Computed values

crystal & space group & system & expt. & functional & result \\
\hline
orthorhombic TiTaW$_2$Co$_{12}$ & Amm2 & +0.75% biaxial strain in the (001) plane & - & DFT-PBEsol & lattice parameter a 5.061 angstrom; unit-cell parameter b 7.154 angstrom; c 9.999 angstrom; ρ 11.96 g/cm³; mean distance to the closest neighbouring atom 2.487 angstrom; shortest Ti–X distance (X in the first shell) 2.494 angstrom \\
cubic MgAg$_6$Cl$_8$ & Fm$\bar{3}$m & - & - & HSE06@PBE & theoretical minimum direct energy gap 2.623 eV \\
monoclinic ordered Hf$_{1.5}$Zr$_{1.5}$N$_2$ & Cm & -1% uniaxial strain along [001] & - & DFT-PBEsol & lattice parameter a 15.70 angstrom; unit-cell parameter b 3.220 angstrom; c 5.506 angstrom; ρ 10.41 g/cm³; mean distance to the closest neighbouring atom 2.244 angstrom; shortest Zr–X distance (X in the first shell) 2.267 angstrom \\
WVO4 & I-4m2 & started as Imm2 & - & DFT-PBE & magnetization M 0.43 Bohr magnetons per atom \\
tetragonal ordered ZnS$_{0.8}$Se$_{0.2}$ & I$\bar{4}$m2 & - & - & optB88-vdW & electron effective mass 0.15 m_0 \\
MoNbTe$_4$ & - & sheet, on the lattice of MoReTe4 & - & DFT-PBEsol & average DOS within approximately ±0.2 eV of the Fermi level 0.783 states/eV per atom \\
orthorhombic Ta$_2$O$_5$ (tantalum pentoxide) & Cmmm & -1.5% uniaxial strain along [100] & unstrained Ta2O5 (Amm2): band gap 4.0 eV (powder, diffuse reflectance) & DFT (r2SCAN) & theoretical minimum direct energy gap 3.285 eV \\
HfTiSiGeO8 & I-4m2 & - & - & SevenNet-0 (machine-learned potential) & elastic modulus C$_{44}$ 58.01 GPa; ν$_{VRH}$ 0.333; longitudinal sound velocity v$_l$ (polycrystalline) 7.367 km s⁻¹; transverse sound velocity v$_t$ of the polycrystalline aggregate 3.684 km s⁻¹; Debye temperature derived from elastic moduli 553.6 K \\
monoclinic NbWS$_4$ & Cm & +2.4% biaxial strain in the (100) plane & - & GFN1-xTB (tight binding) & average volume per atom 17.0 Å³ per atom \\
cubic CsOs$_2$O$_6$ & Fd$\bar{3}$m & +3% biaxial strain in the (001) plane & - & DFT (r2SCAN) & average DOS within approximately ±0.4 eV of the Fermi level 0.636 states/eV per atom; ΔE vs. the undeformed cell 20.22 meV atom⁻¹; average of the two in-plane principal stresses (tension taken as positive) 7.270 GPa \\
tetragonal Fe$_7$Co$_4$Pt$_3$ & P4/mmm & - & - & DFT (r2SCAN) & magnetization M 2.14 Bohr magnetons per atom \\
4H-SiC & P63mc & +2% uniaxial strain along [11-20] & - & MACE-MPA-0 (machine-learned potential) & ΔE vs. the undeformed cell 5.312 meV atom⁻¹; uniaxial normal stress (compression negative) 8.034 GPa \\